Computed values

At the DFT-PBEsol level, Br6CeCs2 (P-3m1, no. 164) (lattice parameters set to Cs2CeCl6 values) shows a bulk modulus of 29 GPa.
At the r²SCAN+D3(BJ) level, C$_6$H$_4$S$_4$ (P2$_1$/c) (pressurized to 6 GPa) (remark: without LO-TO splitting) shows a highest zone-center phonon of 3267 cm⁻¹.
According to DFT (r2SCAN), Ca$_2$MgAuN (P4/mmm) (using the Ca$_2$MgZnN cell parameters) has a mean distance to the nearest neighbour of 2.474 Å and a mean distance from the Au site to its 12 nearest neighbours of 3.320 Å.
According to r²SCAN+D3(BJ)-ATM, Ca$_6$SO$_2$F$_6$ (P-31m) has a lowest optical phonon at the zone centre (negative if imaginary) of 75.38 cm⁻¹, a mean electronic relative permittivity of 2.892, a long-wavelength refractive index (mean over directions) of 1.701 and a birefringence (extraordinary less ordinary index) of -0.066.
According to hybrid DFT (HSE06), Y$_4$Po$_3$Te (Pm-3m) has a formation energy of -1.23 eV per atom.
According to SevenNet-0 (machine-learned potential), InPbTe2 (P4/mmm) has a formation energy of -0.37 eV per atom.
At the HSE06+D3 level, C$_{10}$H$_8$N$_2$S$_2$ (P2$_1$/c) (pressurized to 4.5 GPa) (remark: doubtful) shows a hole mass (harmonic mean over directions) of 0.963 m_e.
According to DFT-PBEsol, Pb4Mg2Se5Te (P-3m1) has an elastic constant C33 of 85.15 GPa, an elastic constant C44 of 41.34 GPa, a Poisson's ratio (Hill average) of 0.272, a longitudinal speed of sound in a polycrystal of 3.588 km/s, a transverse speed of sound in a polycrystal of 2.007 km/s and an elastic Debye temperature of 222.7 K.
According to hybrid DFT (HSE06), W$_2$Co$_3$Cu (R-3m) has a volume of 12.7 Å³ per atom.
According to MACE-MPA-0 (machine-learned potential), HfTi4MoSi4 (P4/m) (-1.2% uniaxial strain along [110]) has a volume of 15.4 Å³ per atom.
At the DFT (r2SCAN) level, Mn2Fe5Pt (Imm2) (remark: not the ground state; doubtful) shows a volume of 13.3 Å³ per atom.
According to DFT-PBEsol, NaLaSi$_2$O$_6$ (P4/mmm) has a bulk modulus of 227 GPa.
According to BEEF-vdW, 1T-tantalum ditelluride (P-3m1) has a volume of 28.7 Å³ per atom. Experiment gives TaTe2 (C2/m) a volume of 26.32 Å³/atom (diffraction).
At the TM level, C$_{12}$H$_{14}$N$_2$O$_2$Te$_4$ (P2$_1$/c) (remark: doubtful: it includes the strain energy of another functional's geometry) shows a formation energy of -0.07 eV per atom.
At the rev-vdW-DF2 level, AlB$_5$N$_5$As (P-6m2) shows an electron effective mass of 0.13 electron masses.
According to hybrid DFT (HSE06), Ga$_2$AlN$_3$ (P3m1) ((0001) in-plane biaxial strain of -2%) has a volume of 10.7 Å³ per atom.
According to rev-vdW-DF2, CoPtFe6 (P-6m2) (remark: not the ground state; doubtful: it includes the strain energy of another functional's geometry) has a formation energy of 0.10 eV per atom.
At the DFT (r2SCAN) level, Mn$_4$GaC$_2$As (P-6m2) (pressurized to 3 GPa) shows a density of states within about 0.2 eV of the Fermi level of 0.444 states/eV per atom, a spin polarisation near the Fermi level of -24.53 % and a largest spin moment on one atom of 2.535 μB.
At the PET-OMAD-S (machine-learned potential) level, Zr4Pt7Ge6 (Im-3m) shows a lowest optical phonon at the zone centre (negative if imaginary) of -42.35 cm⁻¹.
According to hybrid DFT (HSE06), Y$_3$In$_3$Se$_2$S$_4$ (P1) has a calculated band gap of 1.24 eV.
According to WC, lithium gallium nitride (Li$_3$GaN$_2$) (Ia-3) has an electron effective mass of 0.33 electron masses.
According to DFT (r2SCAN), Ba$_5$Sr$_3$Ca$_2$Zn$_2$ (I4mm) (I4mm ordered phase, 47% dissimilar pairs) has a density of 3.308 g/cm³, a mean distance to the nearest neighbour of 3.821 Å, a lattice constant a of 5.913 Å and a lattice constant c of 33.32 Å.
According to DFT-PBEsol, LaRuSnSi (P21/m) has a volume of 21.2 Å³ per atom.
According to DFT (r2SCAN), Mn$_4$Pt$_2$CuAg (C222) ((001) in-plane biaxial strain of +1%) has a density of states within about 0.2 eV of the Fermi level of 0.365 states/eV per atom and a largest spin moment on one atom of 3.797 μB.
At the hybrid DFT (HSE06) level, LiIn$_2$Te$_3$I (Cm) shows a calculated smallest direct gap of 1.993 eV and a hole mass (harmonic mean over directions) of 0.526 m_e.
According to hybrid DFT (HSE06), Sr2ZrHfO6 (Fm-3m) (on the lattice of Sr2ZrTiO6) (remark: doubtful) has a hole mass (harmonic mean over directions) of 1.170 m_e.
At the DFT (r2SCAN) level, SrV$_2$MoO$_8$ (C2/m) ((010) in-plane biaxial strain of -2.25%) shows a lattice constant a of 9.389 Å, a lattice constant b of 5.673 Å, a lattice constant c of 6.606 Å, a density of 3.902 g/cm³, a mean distance to the nearest neighbour of 1.797 Å and a shortest distance from Mo to its first shell of neighbours of 1.939 Å.
According to DFT-PBEsol, FePtPd$_3$Ir$_3$ (Pmm2) (spiral magnetic structure, 120° turn angle) has a magnetic moment of 0.00 μB per atom.
According to N12-SX, aluminum monotelluride (AlTe) (Fm-3m) has a volume of 23.7 Å³ per atom.
At the rev-vdW-DF2 level, RuNiCu (Imm2) (pressurized to 5 GPa) shows a density of states within about 0.2 eV of the Fermi level of 1.501 states/eV per atom and a mean Fermi velocity of 2.059 10⁵ m/s.
At the M06-2X level, Ag$_3$NbO$_4$ (I-42m) shows a calculated band gap of 4.87 eV.
At the rev-vdW-DF2 level, titanium disulfide (TiS$_2$) (R-3m) (pressurized to 2 GPa) shows a density of states within about 0.2 eV of the Fermi level of 0.205 states/eV per atom and a mean Fermi velocity of 3.380 10⁵ m/s.